DFT results

[PBEsol] tetragonal MnCoRu₄Sb₂ (P4/mmm, No. 123), SL with (m, n) = (1, 1): formation energy = 0.1 eV per atom
[r2SCAN] monoclinic Cd₂ZnHgS₄ (Pc, No. 7), SL with (m, n) = (2, 2): volume = 24 Å³ per atom
[r2SCAN] Ca2PtRhSi2 (P-4m2), 1 + 1 superlattice: density of states within about 0.4 eV of the Fermi level = 0.522 states/eV per atom
[SevenNet-0+D3(BJ) (machine-learned potential)] orthorhombic AgC₂N₃ (silver(I) dicyanamide) (Cmcm, No. 63): volume = 14 Å³ per atom [lab value: AgC2N3 (Pnma): volume 14.53 Å³/atom (diffraction)]
[LDA] tetragonal WFePt₂ (P4/mmm, No. 123): net magnetic moment = 0.8 μB per atom
[LDA] monoclinic Ca₂Co₂SnSi (P2₁/m, No. 11), SL with (m, n) = (2, 2): calculated band gap = 0.0 eV
[r2SCAN] tetragonal Na₂SrCaSb₂ (P4̄m2, No. 115), SL with (m, n) = (1, 1) (remark: doubtful): hole mass (harmonic mean over directions) = 3.516 m_e
[SevenNet-l3i5 (machine-learned potential)] trigonal TiCo₂P₂ (P3̄m1, No. 164): elastic constant C44 = 68.88 GPa, Poisson's ratio (Hill average) = 0.385, longitudinal speed of sound in a polycrystal = 6.597 km/s, transverse speed of sound in a polycrystal = 2.854 km/s, elastic Debye temperature = 406.3 K